First-principles data

Task: estimate the PBEsol+DMFT at 600 K with a fixed double counting, paramagnetic result for Gd₂Ni₂Al intermetallic (Immm).
Answer: band gap of the paramagnetic state from DMFT 0.0 eV, m*/m_band (DMFT) 1.13, γ per formula unit (DMFT) 8.7 mJ/(mol K²), largest instantaneous local magnetic moment along one axis from DMFT 1.01 μ_B and maximum persistent local magnetic moment along one axis in the paramagnetic state (DMFT) 0.03 μ_B

Task: estimate the r²SCAN result for TaNiPt2 (Pmmn).
Answer: magnetic moment 0.00 Bohr magnetons per atom

Q: What does r²SCAN+rVV10 give for the (10-10) surface of YV6Sn6 (P6/mmm)?
A: The surface energy per unit area is 1.84 J/m2.

Q: What does r²SCAN give for C15 ScIr2 (Fd-3m)?
A: The compression modulus is 236 GPa.

Task: estimate the HSE result for F8 O1 V2 (P2/c).
Answer: calculated min. direct gap 4.00 eV and ρ 2.29 g/cm³

Task: estimate the DD-r²SCANH with spin-orbit coupling result for CdGa₂O₄ spinel.
Answer: calculated E_gap 4.42 eV
When CdGa2O4 (Fd-3m) is measured, the band gap is 3.5 eV (powder, diffuse reflectance).

Q: What does diffusion Monte Carlo on cohesion (with LDA's fixed nodes) give for Sb1 Se2 (C2/m)?
A: The E_coh (DMC) is 2.76 eV atom⁻¹.

Task: estimate the UppASD on a fit to orders in HSE06 result for Fe11O12 (P-1).
Answer: antiferromagnetic ordering temperature T_N taken for the spin dynamics 404 K, frequency of the highest-energy spin-wave excitations at 300 K 15.2 THz and linewidth of the highest spin-wave mode at T = 300 K 2.2 THz

Q: What does r²SCAN give for the (0001) surface of NaNbO2 (P63/mmc) (remark: may be polar)?
A: The surface energy per unit area is 1.92 J/m2.

Task: estimate the r²SCAN result for C40 CrSi₂.
Answer: G-modulus 176 GPa and Young's modulus 416 GPa
Measurements on CrSi2 (P6222) find a shear modulus of 147 GPa and a Young's modulus of 354.6 GPa (single crystal).

Q: What does r²SCAN give for the (112) surface of MnCoAs (Pnma)?
A: The surface energy per unit area is 1.19 J/m2.

Task: estimate the the RPA on the bulk modulus (on r²SCAN's orbitals) result for As1 S3 Y4 (I4/mmm).
Answer: random phase approximation (RPA) bulk modulus B 99.1 GPa

Task: estimate the r²SCAN+rVV10 result for LaGaTe₂ (lanthanum gallium telluride) (P2₁/m).
Answer: calculated E_gap 1.27 eV

Q: What does HSEsol give for O1 Sr2 Te1 (P4/nmm)?
A: The magnetic moment is 0.00 Bohr magnetons per atom.

Q: What does r²SCAN give for CaPtGa₂ intermetallic (Cmcm)?
A: The E_f is -0.86 eV atom⁻¹.

Q: What does r²SCAN give for Hf3NbC4 (R-3m)?
A: The ρ is 11.56 g/cm³, the energy above the convex hull of competing phases is 5 meV atom⁻¹, the cohesion energy is 7.98 eV atom⁻¹ and the density of states at the Fermi level is 0.23 per eV per atom.